Computed values

According to LDA, rocksalt SnSe(001) surface in Fm-3m, #225 (14.9 Å thick layer) has a VBM depth below vacuum of 4.31 eV. Experimentally, SnSe (orthorhombic (GeS-type, Pnma)) has an ionisation energy of 4.92 eV ((100) face, XPS secondary cut-off).